DFT results

According to r2SCAN+rVV10, K₂CaF₄ (potassium calcium fluoride) (Pbam) has a mass density of 2.68 g/cc, a formation energy ΔEcp relative to the most competing phases of 17 meV per atom and an atomisation energy per atom of 4.60 eV atom⁻¹.
According to HSE06 with PBE spin-orbit shift and PBE potential alignment, GaIn3P4 on GaAs at +2.5% strain, cation first (remark: positive if it keeps its carrier in the second material) has a valence band offset (VBO) of 0.444 eV and a CBM offset of 0.216 eV.
According to PBEsol, Si(111) terminated with 2/3 H and 1/3 SH under −2% strain has a grafting energy of -0.144 eV per site.
At the PBEsol level, Al2O3: α-Al2O3 with 1 Cl and 1 N added, and 3 O removed, structure 4f1c10 shows an energy relative to the starting structure of -0.07 eV.
At the rev-vdW-DF2 level, Zr₂BBr₂ (R3̄m) shows a heat of formation of -1.22 eV atom⁻¹.
According to RPBE, the (001) surface plane of LaIrInSnGe (P4/nmm) has an energy of adsorption of CH₃ (GGA-RPBE) of 0.87 eV.
According to PBEsol, Si: the Si(001) surface with 1 Cl and 2 H added, structure 8a4195 has an energy relative to the starting structure of -5.91 eV.
At the HSE06+D3 level, TaOI₂ (C2/m) shows a calculated VBM–CBM gap of 1.68 eV.
According to r2SCAN+rVV10, the (101) surface plane of CaPt₂Ge₂ (calcium platinum germanide) (P4/nmm) has a surface energy γ of 1.16 J/m^2.
According to r2SCAN+rVV10, Sr2Br3Cl (Pn-3m) has a mass density of 3.91 g/cc, a formation energy ΔEcp relative to the most competing phases of 43 meV per atom and an atomisation energy per atom of 4.13 eV atom⁻¹.
According to r2SCAN, Li3TaO4 (P2/c) has a volume of 9.3 Å³ per atom. Experiment gives it a volume of 9.40 Å³/atom (diffraction).
At the r2SCAN level, Sc₂Rh₅B₂Te (P4/mbm) shows a Wulff-shape surface energy Σγ_hkl A_hkl/ΣA_hkl of 1.08 J/m^2, a relative area of the most exposed facet family in the Wulff construction of 59 %, a flatness of the Wulff construction of 1, an elongation of the Wulff polyhedron of 1.28, a sphericity of the Wulff shape of 0.88 and a 5 nm particle formation energy of -0.656 eV atom⁻¹.